We ran PBEsol on Ba4BiTeSBr (space group I-4m2) and found that its effective mass of electrons is 0.33 m0.

We ran r²SCAN on monoclinic Al2Ga2InN5 (space group No. 8) and found that its frequency of the lowest Γ-point optical mode (negative values denote imaginary frequencies) is 111.0 cm-1, its relative permittivity εr (electronic contribution, averaged over directions) is 5.273 and its directionally averaged long-wavelength refractive index is 2.296.

We ran r²SCAN on orthorhombic CdBeSeTe (space group No. 25) (+1.5% uniaxial strain along [001]) and found that its average volume per atom is 25.6 Å³/atom.

When monoclinic RbSbO2 (space group No. 15) is calculated with r2SCAN+D3(BJ), the relative permittivity εr (electronic contribution, averaged over directions) is 3.480 and the directionally averaged long-wavelength refractive index is 1.865.

When rhombohedral Ga4HgP4Se (space group No. 160) (+1.5% biaxial strain in the (0001) plane, other dimensions held) is calculated with r²SCAN, the computed direct gap Eg,dir is 1.084 eV.

When Cs6OPo2 (space group P-3m1) is calculated with HSE06, the computed direct gap Eg,dir is 2.229 eV.

We ran HSE06 on SrZnAsF (space group P4/nmm) and found that its computed direct gap Eg,dir is 1.521 eV.

We ran HISS on trigonal Ta2SrBa3O9 (space group No. 164) and found that its computed electronic band gap is 5.82 eV.

When PtSeSO8 (space group Cm) (-0.8% biaxial strain in the (010) plane) is calculated with r2SCAN+D3(BJ), the longest O bond length in the first coordination shell is 1.717 angstrom.

We ran PBEsol on RhPt3 (space group P4/mmm) and found that its second-order elastic constant C33 is 381.6 GPa, its second-order elastic constant C44 is 105.6 GPa, its Poisson's ratio (Voigt–Reuss–Hill average) is 0.359, its polycrystalline longitudinal sound velocity is 4.597 km s⁻¹, its polycrystalline shear wave velocity is 2.156 km s⁻¹ and its Debye temperature from elastic constants is 295.3 K.

When VW (space group Fd-3m) (2 + 2 superlattice) is calculated with r²SCAN, the ρ is 13.37 g/cm^3, the ⟨dNN⟩ is 2.665 angstrom, the lattice constant a is 6.156 angstrom, the mean nearest-neighbour (NN) distance of tungsten for a coordination number of 8 is 2.665 angstrom and the mean nearest-neighbour (NN) distance of vanadium for a coordination number of 8 is 2.665 angstrom.

We ran HISS+SOC on monoclinic SnThRb2S4 (space group No. 10) and found that its computed electronic band gap is 2.13 eV.

We ran r²SCAN on orthorhombic TaZrAl (space group No. 67) (remark: without LO-TO splitting) and found that its ω_max(Γ) is 323 cm-1.

We ran PBEsol+DMFT on orthorhombic MnHgBeSe3 (space group No. 44) (remark: not the ground state) and found that its computed electronic band gap is 1.25 eV.

We ran vdW-DF2 on tetragonal SiBr4 (space group No. 121) (at 4 GPa) and found that its average volume per atom is 28.3 Å³/atom. When SiBr4 (P21/c) at ambient pressure is measured, the volume is 33.91 Å³/atom (147 K, diffraction).

We ran PET-MAD-S 1.6 (machine-learned potential) on tetragonal LiPd2Pt (space group No. 123) and found that its second-order elastic constant C44 is 81.66 GPa, its Poisson's ratio (Voigt–Reuss–Hill average) is 0.343, its polycrystalline longitudinal sound velocity is 4.174 km s⁻¹, its polycrystalline shear wave velocity is 2.039 km s⁻¹ and its Debye temperature from elastic constants is 280.8 K.

We ran r²SCAN on triclinic AlMnAgTe3 (space group No. 1) and found that its computed electronic band gap is 1.27 eV.

When rhombohedral GaVF6 (space group No. 148) (+1.5% biaxial strain in the (0001) plane) is calculated with r²SCAN (remark: without LO-TO splitting), the ω_max(Γ) is 654 cm-1.

We ran r²SCAN on orthorhombic InCu2Ba2 (space group No. 71) and found that its average DOS within approximately ±0.2 eV of the Fermi level is 0.670 states/eV per atom, its Voigt–Reuss–Hill shear modulus is 13.54 GPa, its Young's modulus E in the Hill approximation is 35.82 GPa, its Poisson's ratio (Voigt–Reuss–Hill average) is 0.323, its polycrystalline longitudinal sound velocity is 2.916 km s⁻¹ and its polycrystalline shear wave velocity is 1.492 km s⁻¹.

We ran WC on orthorhombic In3Pd3Pt3Sc2Zr (space group No. 44) and found that its average DOS within approximately ±0.4 eV of the Fermi level is 0.524 states/eV per atom.

When monoclinic In4AuAgNi2Cu2 (space group No. 8) is calculated with HSE06, the average DOS within approximately ±0.4 eV of the Fermi level is 0.340 states/eV per atom.

When half-Heusler IrTiAs (space group No. 216) (-0.5% biaxial strain in the (001) plane) is calculated with PET-OMAD-S+D3(BJ) (machine-learned potential), the ΔE vs. the undeformed cell is 0.413 meV/atom and the avg. in-plane stress (+ = tension) is -0.813 GPa.

We ran r2SCAN+SOC on HfCu2Zn (space group P4/mmm) (remark: doubtful) and found that its mean magnitude of the group velocity on the Fermi surface is 4.145 10⁵ m/s.

We ran DD-RSH-CAM on alpha-SnS (+3% biaxial strain in the (100) plane, other dimensions held) (remark: doubtful: the result may owe much to the strain of another method's geometry) and found that its computed direct gap Eg,dir is 1.899 eV. Measurements on unstrained SnS (alpha-SnS, orthorhombic Pnma) find a smallest direct gap of 1.3 eV (single crystal, 300 K, spectroscopic ellipsometry).

When L10 PtMn is calculated with r2SCAN+SOC, the magnetization M is 0.00 μ_B/atom.

We ran r²SCAN on MgAl2B6 (space group P6/mmm) and found that its electrical resistivity at 300 K is 2.8 μΩ·cm.

We ran PBEsol on VMo (space group P4/mmm) (3 + 3 superlattice) and found that its average volume per atom is 14.1 Å³/atom.

When rhombohedral Al2In3P2Sb3 (space group No. 160) (-3% biaxial strain in the (0001) plane) is calculated with SevenNet-0 (machine-learned potential) (remark: without LO-TO splitting), the ω_max(Γ) is 410 cm-1.

When AuIrSe2 (space group R-3m) is calculated with rSCAN, the computed electronic band gap is 0.86 eV.

We ran HSE06 on monoclinic MnBaSO (space group No. 11) and found that its average volume per atom is 20.4 Å³/atom.

When monoclinic GaLaSe2 (space group No. 4) is calculated with AM05, the formation energy per atom is -1.35 eV atom⁻¹.

When trigonal ZnMg5S2Te4 (space group No. 156) (+2.4% biaxial strain in the (0001) plane, other dimensions held) is calculated with optB86b-vdW+U, the computed direct gap Eg,dir is 1.644 eV.